DFT results

Formula & Space group & Case & Functional & Bulk elastic modulus [GPa] & measured \\
\hline
Mg$_3$ZnO$_4$ & Pm$\bar{3}$m & - & LDA & 182 & - \\
W$_2$PtNi & Pmmm & - & r²SCAN & 296 & - \\
hcp Pt & P63/mmc & - & MEAM (force field) & 288 & Pt (fcc, Fm-3m): bulk modulus = 278.3 GPa \\
ilmenite-type zinc metastannate & R$\bar{3}$ & - & GGA-PBEsol & 162 & - \\
MgCdZn$_2$O$_4$ & Amm2 & - & MACE-MPA-0+D3(BJ) (machine-learned potential) & 102 & - \\
titanium disulfide & P$\bar{3}$m1 & - & LDA & 50 & bulk modulus = 45.9 GPa (by x-ray diffraction under pressure) \\
Ni$_2$SSe & P$\bar{6}$m2 & - & GGA-PBEsol & 148 & - \\
sodium antimonite & R$\bar{3}$m & - & SevenNet-l3i5 (machine-learned potential) & 71 & - \\
B2 IrAl & - & - & GGA-PBEsol & 247 & - \\
GaBN2 & P3m1 & - & MACE-MPA-0 (machine-learned potential) & 197 & - \\
gallium phosphide & - & constrained to the GaAs lattice & PET-MAD-S 1.6 (machine-learned potential) & 48 & unstrained GaP (zincblende, F-43m): bulk modulus = 88.7 GPa \\
Co$_3$Cu$_3$Al$_2$ & Fmmm & - & MACE-MPA-0 (machine-learned potential) & 152 & - \\
NiSn & Pm-3m & on the lattice of NiAl & GGA-PBEsol & 440 & - \\
platinum silicide & P6$_3$mc & - & GGA-PBE & 101 & - \\
titanium & P6/mmm & - & PET-MAD-S 1.6 (machine-learned potential) & 103 & bulk modulus = 138 GPa (ω) \\
SiC$_3$ & P$\bar{4}$m2 & - & rev-vdW-DF2 & 276 & - \\